Calculated properties

- Ag1 Co8 Ni1 Pt2 in #10, +2% uniaxial strain along [010], other dimensions held: HSE06 calculated electronic band gap 0.00 eV
- Ba3 In2 O6 in #139, -2.4% biaxial strain in the (001) plane: r²SCAN calculated electronic band gap 1.44 eV; vs experiment: unstrained Ba3 In2 O6 (tetragonal, I4/mmm): band gap 2.8 eV (powder)
- Mo1 Te4 Ti1 in #10, on the lattice of HfTiTe4: HSE06 calculated electronic band gap 0.00 eV
- As2 Cr1 in #34, at 2.5 GPa: HSE06 calculated electronic band gap 0.00 eV